First-principles data

Sr2LaY2Se4I2 [P3m1, trigonal] was studied in r²SCAN+rVV10, where its formation energy from the elements equals -2.1 eV/atom.
YCo4Sn3Sb9 [R3] (temperature: 300, bands: hse06, carriers: electrons, doping: 19) was studied in AMSET without the carriers' screening of phonons (r²SCAN's bands fitted to HSE06's, with spin-orbit coupling), where its thermoelectric power from AMSET for 10¹⁹ electrons/cm³ at 300 K equals -300 μV K⁻¹, its n-type PF_max at 300 K calculated with AMSET equals 32.6 μW/(cm K²), its n-type PF_max at 300 K (AMSET, best axis) equals 34.9 μW/(cm K²), its AMSET peak σS² along the most favourable axis divided by σS² along the least favourable axis at equal n-type doping and 300 K equals 1.3 and its peak n-type ZT at 300 K with an assumed lattice thermal conductivity equals 0.63.
Within r²SCAN+rVV10, PbSn7O16 [P2, monoclinic] is found to have a bulk modulus B0 of 194 GPa.
Within TASK, KNbSe2 [P6_3/mmc, hexagonal] is found to have a computed energy difference ΔEg between the smallest direct and fundamental band gaps in TASK of 0.20 eV.
Within r²SCAN+rVV10, Y2BiTe2 [P4/nmm, tetragonal] is found to have a formation energy from the elements of -1.4 eV/atom.
an YCoN(101) slab [P4_2/mmc, tetragonal] was studied in DFT (r2SCAN), where its surface energy equals 1.6 J/m².
Sr3YO4 [Pm-3m, cubic] was studied in DFT (r2SCAN), where its volume equals 16 Å3/atom.
Within hybrid DFT (HSE06), MgGeN2 [Pca2_1, orthorhombic] is found to have a computed band gap of 4.1 eV. In experiments on MgGeN2 (Pna21), the band gap is 4.28 eV (film, optical transmittance).
Within DFT (r2SCAN), ScCu3Ga2 [P-3m1, trigonal] is found to have a hyperbolic window width ΔE of 0.00 eV, a C* of 11, a L* colour parameter of 78, a color coordinate a* of 8, a CIELAB yellow-blue coordinate b* of 7 and a smallest principal value of ħω_p of 5.64 eV.
HfTi2GeO8 [I-42m, tetragonal] was studied in DFT (r2SCAN), where its computed direct band gap equals 3.14 eV.
ZnInGaGeAs4 [Pc, monoclinic] was studied in hybrid DFT (HSE06), where its net magnetic moment μ equals 0.0 μ_B/atom.
Within r²SCAN+U, VWO5 [P-1] is found to have a bulk modulus B0 of 127 GPa.